Computed values

DFT (r2SCAN) predicts that CuAgZn2 [Fm-3m, No. 225] has a calculated VBM–CBM gap of 0.00 eV. DFT (r2SCAN) gives dibarium titanate (Ba2TiO4) [Ama2, No. 40] a ρ of 5.00 g/cm3, an energy above the convex hull of competing phases of 56 meV atom⁻¹ and a crystal binding energy relative to isolated atoms of 6.10 eV atom⁻¹. Experiment gives Ba2TiO4 (P21/c) a density of 5.3 g/cm³ (pycnometric). r2SCAN+rVV10 gives Pt2GaBr7 [C2/m] an enthalpy of formation of -0.48 eV atom⁻¹. DFT (r2SCAN) predicts that SrBe2Ge2O7 [Pmn21] has a ρ of 4.41 g/cm3, an energy above the convex hull of competing phases of 7 meV atom⁻¹ and a crystal binding energy relative to isolated atoms of 5.59 eV atom⁻¹. r2SCAN+rVV10 predicts that Dy3ZnC [Pm-3m, No. 221] has a ρ of 8.22 g/cm3 and a DOS(EF) of 0.48 per eV per atom. hybrid DFT (HSE06) gives CsHg3Cl5 [I4mm] a calculated Eg (direct) of 3.12 eV. DFT (r2SCAN) predicts that Be3O(CN2)2 [I-4m2, No. 119] has a net spin moment of 0.00 μB per atom. r2SCAN+rVV10 gives CsLu5Se8 [Immm, No. 71] a net spin moment of 0.00 μB per atom. DFT (r2SCAN) predicts that Rb3NaO [P6_3/mmc, No. 194] has a ρ of 1.95 g/cm3, an energy above the convex hull of competing phases of 100 meV atom⁻¹ and a crystal binding energy relative to isolated atoms of 1.87 eV atom⁻¹. DFT (PBE) gives Mg5Ag9Ga6 [I-4, No. 82] an enthalpy of formation of -0.13 eV atom⁻¹. r2SCAN+D4 predicts that Ra2P2PoS5 [P-1, No. 2] has a ρ of 5.10 g/cm3. DFT (PBEsol) predicts that MnSnAs2 [Pna2_1, No. 33] has an enthalpy of formation of 0.11 eV atom⁻¹. DFT (PBE) predicts that SrFe2O6 [P-31m, No. 162] has a highest magnetic moment on any atom of 2.04 μB, a μ_0M_s of 0.00 T and a FM stabilisation energy against the most favourable competing order of -157 meV per magnetic atom. DFT (PBE) gives silver(I) metaphosphate (AgPO3) [R32, No. 155] a net spin moment of 0.00 μB per atom. DFT (r2SCAN) gives Co3FeS4 [P-42m, No. 111] a volume of 17.9 Å^3/atom. DFT (r2SCAN) gives RhBe4Ge [F-43m] an enthalpy of formation of -0.25 eV atom⁻¹. r2SCAN+rVV10 predicts that La3BiSe3 [R3c, No. 161] has a calculated VBM–CBM gap of 0.68 eV. hybrid DFT (HSE06) gives chromic arsenate (CrAsO4) [I4_1md, No. 109] a HSE06 band gap of 2.10 eV. DFT (r2SCAN) predicts that Tl2Ge(BO3)2 [R-3m, No. 166] has a net spin moment of 0.00 μB per atom. DFT (r2SCAN) predicts that Li4SeO5 [I4, No. 79] has a ρ of 3.52 g/cm3, an energy above the convex hull of competing phases of 30 meV atom⁻¹ and a crystal binding energy relative to isolated atoms of 4.01 eV atom⁻¹. hybrid DFT (HSE06) gives potassium metatantalate (KTaO3) [R-3, No. 148] a calculated Eg (direct) of 6.33 eV. Experimentally, KTaO3 (Pm-3m) has a smallest direct gap of 4.35 eV (single crystal, spectroscopic ellipsometry). PBEsol+U+V gives Na3VNF5 [P-1] (element: V) a mean U_LR of 6.84 eV, a mean linear-response V (metal–ligand) of 1.37 eV and a d character of the VBM (PBEsol+U+V) of 61 %. r2SCAN+U gives HgTaO3 [R-3, No. 148] an enthalpy of formation of -2.28 eV atom⁻¹. DFT (r2SCAN) predicts that Mg2ScCr3Se8 [R-3m, No. 166] has a calculated Eg (direct) of 1.59 eV. DFT (r2SCAN) gives Mg2Nb2C [P-3m1, No. 164] a net spin moment of 0.00 μB per atom. DFT (r2SCAN) predicts that HfMn [Pm-3m, No. 221] (NM calculation) has a ρ of 12.52 g/cm3, a crystal binding energy relative to isolated atoms of 4.70 eV atom⁻¹ and a DOS(EF) of 1.084 per eV per atom. DFT (r2SCAN) predicts that GdGa3 [P6_3/mmc, No. 194] has a bulk elastic modulus of 76 GPa. DFT (r2SCAN) gives Li2MgS2 [P4_2/mcm, No. 132] a net spin moment of 0.00 μB per atom. r2SCAN+U+rVV10 predicts that K2LiFeCl6 [P2_1/c, No. 14] has a volume of 23.4 Å^3/atom. DFT (r2SCAN) gives PbFCl-type calcium fluoride bromide a volume of 20.7 Å^3/atom. DFT (PBE) gives eitelite Na2Mg(CO3)2 a ρ of 2.64 g/cm3, an energy above the convex hull of competing phases of -11 meV atom⁻¹ and a crystal binding energy relative to isolated atoms of 5.34 eV atom⁻¹. Measurements on it find a density of 2.74 g/cm³ (eitelite, X-ray density). r2SCAN+U+rVV10 gives NiCrBr4 [Pc, No. 7] a ρ of 4.78 g/cm3.